Calculations on Mg$_{3}$S$_{2}$Se in P3m1 (at 4 GPa) with vdW-DF2 yield a volume of 24 Å³/atom. With PET-OMat-S (machine-learned potential), we obtain for YSc$_{2}$AlN$_{4}$ in C2/m (+2% biaxial strain in the (100) plane) a volume of 12 Å³/atom. Calculations on CdSiAsCl in P3m1 with rev-vdW-DF2 yield a volume of 26 Å³/atom. Calculations on monoclinic CoSb$_{2}$ with MACE-MPA-0 (machine-learned potential) yield a volume of 21 Å³/atom. Calculations on ZnSiN2 in P3m1 with PBE+D3 yield a volume of 11 Å³/atom. With r2SCAN meta-GGA, we obtain for β-WSi$_{2}$ (-1.5% biaxial strain in the (0001) plane) a volume of 13 Å³/atom. In the lab, unstrained WSi2 (I4/mmm) shows a volume of 13.48 Å³/atom (diffraction). With DFT (PBEsol), we obtain for TaNbS$_{2}$F$_{4}$ in P4/mmm (-1% uniaxial strain along [100]) a volume of 19 Å³/atom. Calculations on AgNiAsCl in R3m with PET-OMat-S (machine-learned potential) yield a volume of 19 Å³/atom.